Computed values

Measurements on HgTe (zincblende, F-43m) find a band gap of 0.0 eV (298 K, zero-gap, direct). When HgTe in P3221 is calculated with HSE06, the calculated smallest direct gap is 1.211 eV.
When orthorhombic ordered CdSe0.5S0.5 in No. 31 (+0.5% biaxial strain in the (001) plane) is calculated with HSE06@PBE, the calculated smallest direct gap is 1.453 eV.
We ran AM05 on triclinic Li3AlAs2Mo2O14 in No. 2 (-1.2% uniaxial strain along [001]) and found that its calculated smallest direct gap is 2.679 eV.
We ran HSE06 on monoclinic YScIn2N4 in No. 8 (+4.5% shear strain between [001] and [010]) and found that its calculated smallest direct gap is 2.237 eV.
We ran r2SCAN on cubic Rb2PtH6 in No. 225 and found that its calculated smallest direct gap is 4.400 eV.
When cubic ordered W0.5Mo0.5O3 in No. 225 is calculated with LDA (VWN), the calculated smallest direct gap is 0.165 eV.
We ran rVV10 on orthorhombic GaAlB2As4 in No. 25 and found that its calculated smallest direct gap is 1.076 eV.
When triclinic CuGa2Al3O8 in No. 1 is calculated with BLYP, the calculated smallest direct gap is 0.673 eV.
When rhombohedral Sb2SSeTe in No. 160 (+0.75% biaxial strain in the (0001) plane) is calculated with PBE0@PBE, the calculated smallest direct gap is 1.040 eV.
We ran PW91 on Ba2ZrTiO6 in P4/mmm and found that its calculated smallest direct gap is 1.977 eV.
We ran PBE on hexagonal In2GaAlS6 in No. 187 (at 1 GPa) and found that its calculated smallest direct gap is 0.350 eV.
We ran HSE06@PBE on orthorhombic Pb2HfSnO6 in No. 25 (-2% biaxial strain in the (010) plane) and found that its calculated smallest direct gap is 3.956 eV.
We ran revTPSS on wurtzite Si0.5Ge0.5 in No. 186 and found that its calculated smallest direct gap is 0.559 eV.
When unstrained In2Ge2O7 (C2/m) is measured, the band gap is 4.43 eV. We ran HSE06@PBE on thortveitite-type indium germanate in No. 12 (+1.6% uniaxial strain along [100]) and found that its calculated smallest direct gap is 3.459 eV.
We ran PBE on monoclinic ScInAl2N4 in No. 6 (on the lattice of ScGaAl2N4) and found that its calculated smallest direct gap is 2.469 eV.
When monoclinic SnSi2O6 in No. 5 is calculated with LDA, the calculated smallest direct gap is 3.551 eV.
We ran HSE06@PBE on hexagonal CsBa2AsCl2 in No. 187 and found that its calculated smallest direct gap is 1.677 eV.
Experimentally, KSbS2 (C2/c) has a band gap of 1.67 eV (polycrystal, 300 K, database entry flagged as not calculated). When rhombohedral KSbS2 in No. 166 is calculated with HSE06@PBE, the calculated smallest direct gap is 2.014 eV.
We ran PBE+D3(BJ) on α-Bi2SeO5 and found that its calculated smallest direct gap is 2.877 eV.
We ran GFN1-xTB (tight binding) on monoclinic ordered Ge0.125Si0.875 in No. 6 (-1.2% uniaxial strain along [001]) and found that its calculated smallest direct gap is 0.289 eV.
Measurements on CaCd2P2 (P-3m1) find a band gap of 1.58 eV (powder, photoluminescence). When trigonal CaCd2P2 in No. 164 is calculated with HSE06@PBE, the calculated smallest direct gap is 1.501 eV.
When SnSi6Ge7 in C2 (+0.5% biaxial strain in the (100) plane) is calculated with mBJ, the calculated smallest direct gap is 1.405 eV.
When trigonal ordered WSe1.5Te0.5 in No. 156 is calculated with HSE06, the calculated smallest direct gap is 1.611 eV.
We ran PBE+D3(BJ) on tetragonal In2GaBAs4 in No. 82 and found that its calculated smallest direct gap is 0.489 eV.